Calculated properties

GGA-PBEsol predicts that zinc blende CdTe (No. 216) ((001) in-plane biaxial strain of +1.2%) has a CBM effective mass of 0.05 m_e. In the lab, unstrained CdTe (zincblende, F-43m) shows an electron mass of 0.096 m_e (298 K).
PBE+D3(BJ) predicts that MgLi2O2 (P-3m1) has a ΔE_f of -2.29 eV atom⁻¹.
GGA-PBEsol predicts that the Ru-Ir compound Ru₃Ir (No. 187) has a ρ_0λ within the basal plane of 5.032 10⁻¹⁶ Ω m² and a ρλ along the c-axis of 5.708 10⁻¹⁶ Ω m².
GGA-PBEsol gives kotulskite (PdTe) (P63/mmc) (at 2 GPa) (remark: doubtful) a λ_ep of 0.630. In the lab, PdTe (P63/mmc) at ambient pressure shows an electron–phonon coupling constant of 0.7 (polycrystal, by McMillan's formula, McMillan formula from Tc and a Debye temperature of 200 K).